| formula | symmetry | system | method | remark | ω_max(Γ) [cm^-1] | experimental value |
|---|---|---|---|---|---|---|
| wurtzite AlN | #186 | -0.75% biaxial strain in the (0001) plane | PBEsol | without LO-TO splitting | 722 | AlN (F-43m): highest zone-centre phonon 646 cm⁻¹ (film, infrared spectroscopic ellipsometry) |
| HfZrCAs | P3m1 | - | r2SCAN | without LO-TO splitting | 498 | - |
| rock-salt CaS | - | - | PBE | without LO-TO splitting | 215 | highest zone-centre phonon 229 cm⁻¹ (single crystal, infrared reflection) |
| laurite (RuS₂) | - | - | PET-OMAD-S (machine-learned potential) | without LO-TO splitting | 421 | - |
| MoAs | #109 | - | PBEsol | without LO-TO splitting | 294 | - |
| rock-salt TiC | Fm-3m | - | PBEsol | without LO-TO splitting | 541 | - |
| RuTi2C2N | P-3m1 | - | r2SCAN | without LO-TO splitting | 633 | - |
| antifluorite K₂Te | - | - | PBEsol | without LO-TO splitting | 112 | - |